## CeSF in P4/nmm, +1.5% biaxial strain in the (001) plane
OFR2 results
remark: doubtful: the average over energy may be far from the value at the Fermi level itself, and can even change the other way
density of states within about 0.2 eV of the Fermi level: 1.637 states/eV per atom

## SnGe2O4 in Pmc21
DFT-PBEsol results
volume: 14 Å³ per atom

## GaSc2InN4 in P2/m
DFT-r2SCAN results
volume: 11 Å³ per atom

## Ir6NiRu in Cmmm
DFT-r2SCAN results
remark: doubtful: the average over energy may be far from the value at the Fermi level itself, and can even change the other way
density of states within about 0.2 eV of the Fermi level: 1.084 states/eV per atom

## Cs2TiClBr5 in I4mm
DFT (LDA) results
remark: doubtful
hole mass (harmonic mean over directions): 1.253 m_e

## GeSiCSn in I2_12_12_1
mBEEF results
calculated smallest direct gap: 1.084 eV

## ordered In0.75Ga0.25Te in Pmmm, [010] axis strained uniaxially by -2.4%
DFT-PBEsol results
density of states within about 0.2 eV of the Fermi level: 0.427 states/eV per atom
energy relative to the unstrained cell: 3.555 meV/atom
uniaxial stress, positive in tension: -1.990 GPa

## MoCo3Si5 in P3m1
DFT-PBEsol results
density of states within about 0.2 eV of the Fermi level: 0.233 states/eV per atom
shear modulus (Hill average): 89.65 GPa
Young's modulus (Hill average): 234.2 GPa
elastic constant C11: 329.1 GPa
elastic constant C12: 144.9 GPa
elastic constant C13: 133.1 GPa

## ScHfPd4Si2 in Amm2
DFT-HSE06 results
calculated band gap: 0.0 eV

## In2Al4PSb5 in Cm, biaxially strained by -3.6% in the (001) plane
DFT-HSE06 results
volume: 28 Å³ per atom

## ScNbO4 in I41/a
SevenNet-0 (machine-learned potential) results
volume: 11 Å³ per atom

## Fe4CoPb2 in R-3m
DFT-r2SCAN results
calculated band gap: 0.0 eV

## L12-ordered AgCu3, keeping the PdCu3 lattice
DFT-r2SCAN results
remark: doubtful: the k-mesh, or the interpolation on it, may be too coarse
density of states within about 0.2 eV of the Fermi level: 0.315 states/eV per atom
mean Fermi velocity: 9.387 10⁵ m/s

## V6WFe in Amm2, biaxially strained by +1% in the (001) plane
DFT-r2SCAN results
longest distance from V to its first shell of neighbours: 3.059 Å
strain normal to the (001) plane: -1.144 %

## MoPd8 in I4/mmm
MACE-MPA-0 (machine-learned potential) results
volume: 15 Å³ per atom

## ErPdO2 in R-3m
PBEsol+DMFT results
largest lasting moment of a d shell in the paramagnet: 0.141 μB
largest instantaneous moment of a d shell: 0.884 μB
mass enhancement of the quasiparticles: 1.444

## TiV3C3 in R3m
DFT-PBEsol results
volume: 10 Å³ per atom

## Ti6MoAl5 in Cmmm
DFT-HSE06 results
volume: 16 Å³ per atom

## CoNiV2Sb4 in P-3m1
DFT-HSE06 results
calculated band gap: 0.0 eV

## Rb2CrCl2Br2 in I4/mmm
DFT-r2SCAN results
formation energy: -1.8 eV per atom

## MnTe in F-43m, -1.5% biaxial strain in the (111) plane
PBEsol+SOC results
density of states within about 0.2 eV of the Fermi level: 0.641 states/eV per atom
largest spin moment on one atom: 4.228 μB
largest orbital moment on one atom, in size: 0.033 μB
lab value: unstrained MnTe (hexagonal NiAs type, P63/mmc): ordered moment = 4.8 μB (for Mn, neutron diffraction)

## BaMoS4 in I4_1/a, biaxially strained by +1.6% in the (001) plane
PET-OMat-S (machine-learned potential) results
volume: 30 Å³ per atom

## stannite Cu2HgGeS4 in I-42m, [100] axis strained uniaxially by +1%
DFT-r2SCAN results
volume: 20 Å³ per atom
lab value: unstrained Cu2HgGeS4 (I-42m): volume = 19.84 Å³/atom (diffraction)

## Zr4HfSiN2 in P-6m2, keeping the Ti4HfSiN2 lattice
DFT (LDA) results
density of states within about 0.2 eV of the Fermi level: 0.470 states/eV per atom